First-principles data

hafnium(IV) silicate (HfSiO₄) in Cmmm, at 6 GPa by r2SCAN -> mean atomic volume 9.9 Å³ per atom [experiment: HfSiO4 (I41/amd) at ambient pressure: volume = 10.73 Å³/atom (diffraction)]
hcp cobalt metal in P6₃/mmc by r2SCAN -> magnetic moment per atom 1.71 μB per atom [experiment: saturation moment per atom = 1.8 μB (saturation magnetization)]
GeN₄Si₂ in P2₁/m, +1% uniaxial strain along [100] by PBE (remark: doubtful: it includes the strain energy of another functional's geometry) -> E_strain -1.802 meV atom⁻¹
InN₈Sc₆Y in C2/m by r2SCAN (remark: doubtful: it includes the strain energy of another functional's geometry) -> enthalpy of formation -1.86 eV per atom